Formula	Symmetry	System	experiment	Functional	Remark	Result
La₃YO₆	P3m1	-	-	r2SCAN	without LO-TO splitting	highest-frequency Γ mode without LO–TO splitting 541 1/cm
IrPt	R-3m	on the lattice of IrRh	-	HISS+SOC	-	D(E) averaged from about 0.2 eV below to about 0.2 eV above EF 0.879 states/eV per atom; mean carrier speed at the Fermi energy 5.891 10⁵ m/s
La₂O₃	P3̄m1	under an applied pressure of 8 GPa	La2O3 (C-form, Ia-3): optical gap 5.6 eV (film, onset of strong absorption, UV absorption edge)	GW (G₀W₀@HSE06)	-	computed smallest direct gap 5.817 eV
Ga2Al4N5As	Cm	-	-	PET-OMat-S (machine-learned potential)	-	mean atomic volume 13 Å³ per atom
Ba₃Cu₂Cd₂As₄	P3̄m1	-	-	MACE-MPA-0 (machine-learned potential)	-	formation energy -0.7 eV per atom
LuCo₂Ge₂	I4/mmm	-	-	PBEsol+DMFT	-	largest local d moment surviving at long times in the paramagnet 0.164 μ_B; largest instantaneous d-shell moment m_inst 1.400 μ_B; effective mass enhancement 1.319
InGaAl2Sb4	P3m1	-	-	rSCAN	-	computed electronic band gap 0.3 eV
BaPtCuGe₂	I4̄m2	-	-	PBEsol	-	formation energy -0.5 eV per atom
AlBr₂I	P1̄	under an applied pressure of 2 GPa	-	r2SCAN+D3(BJ)	without LO-TO splitting	highest-frequency Γ mode without LO–TO splitting 456 1/cm
L21 TiCu₂Al	-	-	volume 13.66 Å³/atom (diffraction)	PET-OMAD-S (machine-learned potential)	-	mean atomic volume 13 Å³ per atom
Zr₂NbVN₄	Pmm2	-	-	r2SCAN	-	formation energy -1.5 eV per atom
Pb₃Cd₂S₂Se₃	R3m	-	-	PET-OMat-S (machine-learned potential)	without LO-TO splitting	highest-frequency Γ mode without LO–TO splitting 226 1/cm
Ti₃Cu	Pm3̄n	-	-	HSE06	without LO-TO splitting	highest-frequency Γ mode without LO–TO splitting 309 1/cm
33R-SiC	-	-	band gap 3.01 eV (33R, 4.2 K, indirect, exciton gap (exciton binding energy not added))	DD-RSH-CAM	doubtful: the result may have an error that comes from the set-up or the analysis	computed electronic band gap 4.2 eV
HfIr₂Cu	P4/mmm	-	-	r2SCAN	-	formation energy -0.6 eV per atom
KVCl₃	P6₃/mmc	-	-	PBEsol	not the ground state	lowest Γ-point phonon frequency excluding acoustic modes (imaginary reported as negative) -33.87 1/cm
Cd2PCl2	C2/m	-	-	MACE-MPA-0 (machine-learned potential)	doubtful: it relaxed to a cell whose proportions differ from the given one's by over 8%	lowest Γ-point phonon frequency excluding acoustic modes (imaginary reported as negative) -37.67 1/cm
RbInAsH	P3m1	-	-	MS2	-	mean atomic volume 26 Å³ per atom
TaGa₂	P4/mmm	-	-	r2SCAN	-	D(E) averaged from about 0.4 eV below to about 0.4 eV above EF 0.445 states/eV per atom; Drude ħω_p (rms average over x, y and z) 4.769 eV; ωp (basal plane) 3.584 eV; ωp ∥ c 6.523 eV; mean ρ0 × λ over crystal directions 14.54 10⁻¹⁶ Ω m²; basal-plane ρλ 22.67 10⁻¹⁶ Ω m²
SiP	P3̄m1	(0001) in-plane biaxial strain of +0.5%	-	r2SCAN+D3(BJ)	-	lowest Γ-point phonon frequency excluding acoustic modes (imaginary reported as negative) 115.4 1/cm; direction-averaged lattice contribution to the thermal conductivity at 300 K 78.27 W m-1 K-1; κ_lat ⊥ c at 300 K 114.8 W m-1 K-1; lattice thermal conductivity κL along c at 300 K 5.240 W m-1 K-1; mean κ_lat of the monoisotopic crystal at T = 300 K 80.27 W m-1 K-1
TaMo₃Se₇Te	P3m1	under an applied pressure of 1.5 GPa	-	r2SCAN+D3(BJ)	-	computed electronic band gap 0.0 eV
ordered TaW₀.₅Mo₀.₅C₂	P3m1	-	-	PET-OMAD-S (machine-learned potential)	-	shear modulus (VRH average) 186.0 GPa; E_VRH 466.2 GPa; elastic stiffness c11 519.8 GPa; elastic stiffness c12 161.9 GPa; elastic stiffness c13 205.4 GPa; elastic stiffness c33 686.8 GPa
CaIr₂Al₃	P4/mmm	-	-	r2SCAN	without LO-TO splitting	highest-frequency Γ mode without LO–TO splitting 415 1/cm
RbSnH₂	C2	-	-	PBEsol	-	lowest Γ-point phonon frequency excluding acoustic modes (imaginary reported as negative) 44.86 1/cm; average ε∞ 4.035; polarization-averaged long-wavelength refractive index 2.009
YCu₃Ge	P4mm	-	-	r2SCAN	-	out-of-plane (c-axis) ρλ product 10.56 10⁻¹⁶ Ω m²
GaAl₂N₂P	P2₁	-	-	HSE06	-	computed smallest direct gap 3.796 eV
In₃Al₂N₃As₂	R3m	-	-	PET-OMat-S (machine-learned potential)	without LO-TO splitting	highest-frequency Γ mode without LO–TO splitting 619 1/cm
LiInS₂	I4₁/amd	-	-	SevenNet-l3i5 (machine-learned potential)	-	lowest Γ-point phonon frequency excluding acoustic modes (imaginary reported as negative) 51.37 1/cm
Cs₂PdH₄	P4₂/mnm	under uniaxial strain of +2.4% in the [001] direction	-	r2SCAN	without LO-TO splitting	highest-frequency Γ mode without LO–TO splitting 1866 1/cm
Cs₂NiF₅	P4/mmm	under uniaxial strain of -1.2% in the [001] direction	-	sX-LDA	-	net magnetization 0.0 μ_B/atom
AgCdSbO₄	I4̄	cell parameters taken from AgZnSbO₄	-	r2SCAN	-	average nearest-neighbor distance ⟨dNN⟩ 1.968 Å; average Cd-site bond length (4 nearest neighbors) 2.136 Å
ordered Mg₀.₄Cd₀.₄Hg₀.₂Te	R3m	(0001) in-plane biaxial strain of -3.6%	-	PBEsol	without LO-TO splitting	highest-frequency Γ mode without LO–TO splitting 286 1/cm